Calculated properties

Crystal  Space group  Case  observed  Theory  Remark  Calculated minimum direct band gap [eV]
CdP<sub>4</sub> (cadmium tetraphosphide)  P2<sub>1</sub>/c  structure relaxed at the r²SCAN level  band gap = 0.91 eV  HISS  -  1.45
LiBa<sub>4</sub>Ga<sub>5</sub>Se<sub>12</sub>  P-42<sub>1</sub>c  -  -  B3LYP  -  2.95
double perovskite barium magnesium tungstate  -  structure relaxed at the r²SCAN level  -  G₀W₀@PBE  -  4.67
(NH4)6Sb4(SO4)3F12  P3  -  -  PBE0  it relaxed far from the starting structure  6.32